DFT results

Q: What does BEEF-vdW give for NaCuMnSe2 [P3m1]?
A: The magnetization M is 1.00 μB per atom.

Q: What does MACE-MPA-0 (machine-learned potential) give for Nb2Co2Ga [P4/mbm]?
A: The formation energy from the elements is -0.23 eV atom⁻¹.

Q: What does PBEsol give for Nb2Co4AlGa [P4/nmm] (2 + 2 superlattice)?
A: The cell volume per atom is 12.7 Å³ per atom.

Task: estimate the r2SCAN+D4 result for a sheet of Mg2Ga2S5 (two layers, parallel, S over S).
Answer: ionization potential (IP) 5.74 eV

Q: What does WC give for Mg2LiY [P4/mmm, #123] (1 + 1 superlattice)?
A: The DOS within ~0.4 eV of E_F is 0.837 states/eV per atom.

Q: What does PBEsol give for V2SiGeO4 [R-3m, #166] (2 + 2 superlattice) (remark: doubtful: it relaxed to a cell whose proportions differ from the given one's by over 8%)?
A: The formation energy from the elements is -1.77 eV atom⁻¹.

Q: What does EAM (force field) give for Fe2Ni5Pd5 [Pmmm, #47] (1 + 1 superlattice)?
A: The G_Hill is 49.68 GPa, the Young's modulus (Voigt–Reuss–Hill average) is 134.7 GPa, the Poisson's ratio (Voigt–Reuss–Hill average) is 0.356, the polycrystalline longitudinal sound velocity is 4.698 km s⁻¹, the transverse sound velocity v_t of the polycrystalline aggregate is 2.221 km s⁻¹ and the Debye temperature (elastic) is 317.4 K.

Task: estimate the mBEEF result for Pt4NiCu3 [P4/mmm, #123].
Answer: magnetization M 0.23 μB per atom

Task: estimate the r2SCAN result for CsGdS2 [R-3m, #166].
Answer: magnetization M 1.75 μB per atom

Q: What does HSE06 give for PtSiGe [P4/nmm] (1 + 1 superlattice)?
A: The calculated E_g is 0.00 eV.

Task: estimate the PET-OMat-S (machine-learned potential) result for MnPtNi6 [P4/mmm, #123] (1 + 1 superlattice).
Answer: G_Hill 85.03 GPa, Young's modulus (Voigt–Reuss–Hill average) 220.9 GPa, Poisson's ratio (Voigt–Reuss–Hill average) 0.299, polycrystalline longitudinal sound velocity 5.269 km s⁻¹, transverse sound velocity v_t of the polycrystalline aggregate 2.821 km s⁻¹ and Debye temperature (elastic) 413.2 K

Task: estimate the PET-OMAD-S (machine-learned potential) result for Sc2Cu4Al3Ga3 [P6/mmm, #191] (2 + 2 superlattice).
Answer: cell volume per atom 15.3 Å³ per atom

Task: estimate the r2SCAN result for Y3PSbAs [Pmmn, #59] (2 + 2 superlattice) (remark: doubtful: the k-mesh, or the interpolation on it, may be too coarse).
Answer: DOS within ~0.4 eV of E_F 0.098 states/eV per atom

Q: What does r2SCAN give for T-yttrium tantalate?
A: The formation energy from the elements is -3.59 eV atom⁻¹.
In the lab, YTaO4 (M' monoclinic, P2/c) shows a formation enthalpy of -2067 kJ/mol (powder, 298 K, oxide melt solution calorimetry with literature oxide enthalpies).

Q: What does r2SCAN+D3(BJ) give for 3R-niobium diselenide?
A: The calculated E_g is 0.00 eV.
When NbSe2 (2H, P63/mmc) is measured, the band gap is 0 eV (a metal, no gap).

Task: estimate the PBEsol result for NaYbSe2 [P63/mmc, #194].
Answer: electron effective mass 0.48 m0

Task: estimate the HSE06 result for Ta2WFe [P4/mmm, #123].
Answer: magnetization M 0.28 μB per atom

Task: estimate the r2SCAN result for Mn4Co2SnSi [P-4m2] (2 + 2 superlattice) (remark: doubtful).
Answer: DOS within ~0.4 eV of E_F 0.554 states/eV per atom, spin polarisation near the Fermi level 34.98 % and largest on-site spin moment 3.444 Bohr magnetons

Task: estimate the r2SCAN result for FrCsPtH2 [I4mm, #107] (3 + 3 superlattice).
Answer: cell volume per atom 27.1 Å³ per atom

Q: What does PBEsol+SOC give for Mn4Al2InGa [P4/mmm, #123] (1 + 1 superlattice)?
A: The calculated E_g is 0.00 eV.

Task: estimate the r2SCAN result for SrNiCuAu [Pc] (2 + 2 superlattice).
Answer: density ρ 8.074 g/cm³, average distance from each atom to its closest neighbor 2.556 Å, cell parameter a 5.757 Å, unit-cell parameter b 8.609 Å, cell parameter along the c axis 7.513 Å and β (conventional cell) 116.0 °

Task: estimate the HSE06 result for TaSbRh6 [P4/mmm, #123] (1 + 1 superlattice).
Answer: DOS within ~0.4 eV of E_F 0.400 states/eV per atom, G_Hill 139.5 GPa, Young's modulus (Voigt–Reuss–Hill average) 355.4 GPa, Poisson's ratio (Voigt–Reuss–Hill average) 0.274, polycrystalline longitudinal sound velocity 5.846 km s⁻¹ and transverse sound velocity v_t of the polycrystalline aggregate 3.260 km s⁻¹

Q: What does PET-OMAD-S (machine-learned potential) give for KNaCu2TeSe [P3m1] (1 + 1 superlattice)?
A: The formation energy from the elements is -0.54 eV atom⁻¹.

Task: estimate the PBEsol result for CaMgPb2P4 [I-4, #82] (3 + 3 superlattice).
Answer: reciprocal of the direction-averaged inverse hole effective mass 0.331 m0

Q: What does MN15-L give for NaLiTiCrSe4 [P2/m, #10] (1 + 1 superlattice) (remark: doubtful)?
A: The magnetization M is 0.28 μB per atom.

Task: estimate the MS1 result for Ir2CoNi [I-4m2] (remark: doubtful: it includes the strain energy of another functional's geometry).
Answer: formation energy from the elements 0.03 eV atom⁻¹

Task: estimate the MACE-MPA-0 (machine-learned potential) result for CaYSeS [P4mm, #99] (4 + 4 superlattice).
Answer: formation energy from the elements -1.96 eV atom⁻¹

Task: estimate the PBEsol result for NaLiCa2Cl6 [R3, #146] (1 + 1 superlattice).
Answer: formation energy from the elements -2.20 eV atom⁻¹

Task: estimate the PET-MAD-S 1.6 (machine-learned potential) result for CuInSeS [Pmm2, #25] (1 + 1 superlattice).
Answer: cell volume per atom 22.8 Å³ per atom

Task: estimate the MS2 result for Cd4MgHgSe4Te2 [Pmn21, #31] (2 + 2 superlattice).
Answer: electron effective mass 0.08 m0

Task: estimate the MACE-MPA-0 (machine-learned potential) result for ordered InSb0.5As0.5 [P4/mmm, #123] (1 + 1 superlattice).
Answer: bulk modulus B_0 52 GPa

Task: estimate the r2SCAN result for AlGaSSe2 [Pmm2, #25] (2 + 2 superlattice).
Answer: cell volume per atom 27.5 Å³ per atom